- SrCaF₄ (space group P6̄, No. 174): r²SCAN atomic volume 13.2 Å^3/atom
- PdPtBr₈ (space group I4̄, No. 82): r2SCAN+rVV10 atomic volume 28.1 Å^3/atom
- TlTaO₂I₂ (space group P4/mmm, No. 123): r2SCAN+rVV10 atomic volume 25.2 Å^3/atom
- MgMoN₂ (space group R3m, No. 160): r²SCAN atomic volume 9.7 Å^3/atom [experiment: MgMoN2 (P63/mmc): volume 9.68 Å³/atom (298 K, diffraction)]